{"formula": "α-AgGaO2", "sg": "R-3m", "case": "-2% uniaxial strain along [0001]", "xc": "r²SCAN", "lattice parameter a [angstrom]": 3.006, "cell parameter along the c axis [angstrom]": 18.26, "D_calc [g/cm^3]": 7.306, "mean nearest-neighbour distance [angstrom]": 2.011, "shortest Ag–neighbor distance in the first coordination shell [angstrom]": 2.064, "longest Ag–X distance (X = first-shell neighbor) [angstrom]": 2.064, "observed": "unstrained AgGaO2 (3-layer polytype, R-3m): a = 2.991, c = 18.555 Å (powder XRD)"}